Simulation summary

HSE06@PBE run on Ba3MgNb2O9 in P-3m1, at 2.5 GPa finished: computed smallest direct gap = 4.936 eV
r2SCAN meta-GGA run on TlBiSe2 in R-3m finished: computed smallest direct gap = 0.459 eV
HSE06@PBE run on ZnGeN2 (zinc germanium dinitride) in P2_1/c finished: computed smallest direct gap = 2.772 eV [experimental value: ZnGeN2 (beta-NaFeO2-type orthorhombic, Pna21): band gap = 3.4 eV (powder, UV-vis diffuse reflectance)]
r2SCAN meta-GGA run on In4SiO8 in C2/m, at 1.5 GPa finished: computed smallest direct gap = 2.116 eV
AM05 run on ordered Ge0.5Si2.5N4 in Pm finished: computed smallest direct gap = 4.019 eV
r2SCAN+rVV10 run on W2SSe3 in P3m1 finished: computed smallest direct gap = 1.348 eV
LAK run on ordered Sn0.75Si0.25O2 in C2/m, +1% biaxial strain in the (001) plane finished: computed smallest direct gap = 2.338 eV
DFT (PBEsol) run on SrZrO3 (strontium zirconium oxide) in Pnma, +1.5% uniaxial strain along [010], other dimensions held finished: computed smallest direct gap = 3.735 eV